ZnMn4Se8 (space group F-43m); DFT-HSE06; calculated band gap in one spin channel: 1.86 eV
InGaNpCl6 (space group P42nm); r²SCAN+U; ΔHf: -1.5 eV per atom
Hf2RhIn (space group P4/mmm); DFT-r2SCAN; modulus of elasticity in shear: 54.2 GPa; tensile modulus: 143 GPa; Poisson ratio (ν): 0.32; density: 12.3 g/cm^3; modulus of hydrostatic compression: 130 GPa; universal anisotropy factor AU: 0.04
TiPd4Zn2Ga (space group P4/mmm); DFT-r2SCAN; 4s orbital population per Ga atom (occupied states): 1.2; normalized first moment of the occupied Ga 4s projected density of states about EF: -7.49 eV; 4p orbital population per Ga atom (occupied states): 2.6; normalized first moment of the occupied Ga 4p projected density of states about EF: -3.97 eV
SmPtF7 (space group P2_1/c); DFT-r2SCAN; electron mass 12° off the c-axis: 4.4 m_0; effective electron mass at 12° to the a* axis: 15 m_0; electron effective mass along the b axis: 22 m_0
Hf4Ti3 (space group P6_3/m); DFT-r2SCAN; interband part of Im ε(ω) at a photon energy of 3 eV: 17; interband part of Im ε(ω) at a photon energy of 5 eV: 8.1
CrPt5As (space group P4/mmm); DFT-r2SCAN; magnetic moment on the chromium atom: 3.30 μ_B
TlSb(AsO4)2 (space group P-3); r²SCAN shifted to the HSE06 gap; static index of refraction (electronic only): 1.81; high-frequency dielectric constant: 3.29; refractive index n (λ = 589 nm): 1.85; birefringence in the long-wavelength limit: 0.050; Δn(589 nm): 0.056; Abbe value: 32
Zr5Ru4Ir (space group P4/mmm); DFT-r2SCAN; electronic DOS at the Fermi energy: 0.34 per eV per atom
CdZnNi2F8 (space group Cmmm); r²SCAN+U; hole effective mass along the b axis: 3.0 m_0; hole effective mass along [100]: 3.4 m_0; hole effective mass along the c axis: 4.3 m_0
Ag2MnSnTe4 (space group I-42m); r²SCAN+rVV10; modulus of elasticity in shear: 12.2 GPa; tensile modulus: 33.4 GPa; Poisson ratio (ν): 0.37; density: 5.77 g/cm^3; modulus of hydrostatic compression: 43.9 GPa; universal anisotropy factor AU: 0.96
BaRhSn (space group P2_1/c); DFT-r2SCAN; electronic DOS at the Fermi energy: 0.51 per eV per atom
LaAu10Zn2 (space group Fmmm); DFT-r2SCAN; dNN(Au–Zn): 2.68 Å; nearest-neighbour Au–Au distance: 2.74 Å; dNN(La–Au): 3.20 Å
LaSc3Au2 (space group Pmc21); DFT-r2SCAN; ⟨V_Bader⟩(La): 24.4 Å³; ⟨V_Bader⟩(Sc): 13.3 Å³; ⟨V_Bader⟩(Au): 38.6 Å³
BaSr3Cl8 (space group I4/mmm); r²SCAN+rVV10; me* in the ab plane: 0.74 m_0; conduction-band effective mass along c: 0.72 m_0
Sc2NiCu (space group P4/mmm); DFT-r2SCAN; volume-normalised absorption cross-section of a small spherical particle in water over 400–700 nm: 24 μm²/μm³; volume-normalised absorption cross-section of a small spherical particle in water over 700–1350 nm: 10 μm²/μm³
LiTi2O4 (space group C2/m); DFT-HSE06; calculated direct gap Eg^dir: 1.51 eV
K2EuI4 (space group Pbam); r²SCAN+rVV10; ΔHf: -1.8 eV per atom
CaLa2GaO (space group P4/mmm); DFT-r2SCAN; 5d orbital population per La atom (occupied states): 2.1; normalized first moment of the occupied La 5d projected density of states about EF: -2.01 eV; 4f orbital population per La atom (occupied states): 0.1; normalized first moment of the occupied La 4f projected density of states about EF: -2.61 eV; 4s orbital population per Ga atom (occupied states): 1.3; normalized first moment of the occupied Ga 4s projected density of states about EF: -5.82 eV
La2Mn3Sb3O14 (space group C2/m); r²SCAN+U; calculated energy gap: 1.1 eV
ScZr5Ru4 (space group P4/mmm); DFT-r2SCAN; single-crystal elastic constant C11: 295 GPa; single-crystal elastic constant C12: 81.5 GPa; single-crystal elastic constant C13: 86.3 GPa; single-crystal elastic constant C33: 145 GPa; single-crystal elastic constant C44: 66.1 GPa; single-crystal elastic constant C66: 56.3 GPa
MnFeB (space group Pnma); DFT-r2SCAN; main component Vzz of the EFG tensor at B: -0.41 ×10²¹ V/m²; boron electric field gradient (EFG) asymmetry parameter: 0.90; B quadrupolar coupling constant CQ (absolute value): 0.402 MHz; highest-frequency B NQR line: 0.227 MHz
ScHfCoRu (space group P4mm); DFT-r2SCAN; single-crystal elastic constant C11: 302 GPa; single-crystal elastic constant C12: 79.0 GPa; single-crystal elastic constant C13: 72.7 GPa; single-crystal elastic constant C33: 283 GPa; single-crystal elastic constant C44: 69.3 GPa; single-crystal elastic constant C66: 73.5 GPa
BaSrS2 (space group P63/mmc); r²SCAN + SOC; hole-band spin splitting: 0.00 meV; linear spin-splitting coefficient for holes: 0.00 eV Å; conduction-band spin splitting: 0.00 meV; conduction-band spin-splitting constant α: 0.00 eV Å
MgMn6SiO12 (space group I4_1/acd); r²SCAN+U; main component Vzz of the EFG tensor at Mg: 2.41 ×10²¹ V/m²; magnesium electric field gradient (EFG) asymmetry parameter: 0.56; Mg quadrupolar coupling constant CQ (absolute value): 11.6 MHz; highest-frequency Mg NQR line: 3.30 MHz; main component Vzz of the EFG tensor at Si: -0.166 ×10²¹ V/m²; silicon electric field gradient (EFG) asymmetry parameter: 0.00
Eu2MnSi2O7 (space group P-421m); DFT-HSE06; maximum magnitude of the atomic-sphere moment μ(Eu): 6.81 μ_B; maximum magnitude of the atomic-sphere moment μ(Mn): 4.06 μ_B; vs observed: ordered moment 7.3 μB (for Eu, 3 K, neutron powder diffraction), ordered moment 5 μB (for Mn, 3 K, neutron powder diffraction)
Ni9Ge2Si (space group P4/mmm); DFT-r2SCAN; Bader partial charge averaged over Ni sites: -0.10 e; Bader partial charge averaged over Ge sites: 0.23 e; Bader partial charge averaged over Si sites: 0.46 e
rock-salt TaC (space group Fm-3m); DFT-r2SCAN; ħω_p (intraband, unscreened): 8.44 eV; Q_LSP (−ε′/ε″) at 633 nm: 1.0; fraction of incident sunlight absorbed by an opaque specimen: 30 %; T_lum (film thickness 10 nm): 46 %; average interband ε₂ between 800 and 2500 nm: 12; vs observed: plasma energy 7.9 eV (fit to optical phase data)
Ti3CrB4 (space group Pm); DFT-r2SCAN; net spin moment: 0.1 μB/atom
Tl3LaTb2Se6 (space group C2/m); DFT-HSE06 (remark: 4f levels left out); calculated energy gap: 1.8 eV
MnMoF6 (space group R-3); r²SCAN+U shifted to the HSE06 gap; calculated onset energy in excess of the band gap Eg: 0.12 eV; threshold energy for direct absorption of 10 per micrometer: 4.52 eV; linear absorption coefficient (direct transitions, 589 nm): 0.00 per μm; ideal PCE at 0.5 μm absorber thickness (direct transitions only): 2.8 %
Ba6MgZn (space group I4/mmm); DFT-r2SCAN; resistivity–mean free path product along the worst axis: 81.4 ×10⁻¹⁶ Ω m²